Computed values

Compound	Space group	Case	Method	Remark	Result	experiment
cubic GaCo₂Ir	F-43m, no. 216	-	DFT-r2SCAN	-	enthalpy of formation -0.16 eV/atom	-
B1 gallium mononitride	-	(1 1 0) facet, slab thickness = 13.4 Å	r2SCAN+D3(BJ)	doubtful: it includes the strain energy of another functional's geometry	surface energy 2.54 J m⁻²	-
tetragonal Al₄PdSi	I4₁/amd, no. 141	-	PET-MAD-S 1.6 (machine-learned potential)	-	Hill shear modulus 33.61 GPa; Hill-averaged Young's modulus 90.34 GPa; single-crystal elastic constant C11 121.1 GPa; single-crystal elastic constant C12 89.67 GPa; single-crystal elastic constant C13 75.11 GPa; single-crystal elastic constant C33 146.4 GPa	-
Ca2Pt2Ga	P-1	Li substituting for Ga, 1 in 6	DFT-r2SCAN	-	N(E) within ~0.4 eV of EF 0.354 states/eV per atom	-
rhombohedral Zr₂NaAsTe₂	R-3m, no. 166	-	PET-OMat-S (machine-learned potential)	-	mean atomic volume 25.5 Å³/atom	-
tetragonal Ag₃Sc₂	I4/mmm, no. 139	-	optB88-vdW	-	N(E) within ~0.4 eV of EF 0.742 states/eV per atom	-
rhombohedral NiRhTi₂Sb₂	R3m, no. 160	(11-20) facet, slab thickness = 4.2 Å	DFT-HSE06	-	largest single-site spin moment (m_max) 0.687 μ_B	-
tetragonal ordered Sr₀.₈Ca₀.₂Te	I4/mmm, no. 139	(1 1 0) facet, slab thickness = 6.6 Å	DFT-HSE06	-	computed band gap 2.86 eV	-
tetragonal RaLi₂GeSe₄	I-42m, no. 121	(1 0 0) facet, slab thickness = 10.5 Å	MS0	-	conduction band minimum below the vacuum level 3.72 eV	-
Mg2Cd2S3Se	Cmmm	neutral S vacancy (next to 2 Cd and 4 Mg), 32-atom cell, from the pure elements	DFT-r2SCAN	-	formation energy 3.81 eV	-
monoclinic AlWO₄	C2/m, no. 12	(1 1 0) facet, slab thickness = 4.8 Å	DFT-PBEsol	-	surface energy 1.41 J m⁻²	-
ErAuPb	F-43m	-	DFT-PBEsol	-	length of lattice vector a 6.778 Å	a = 6.694 Å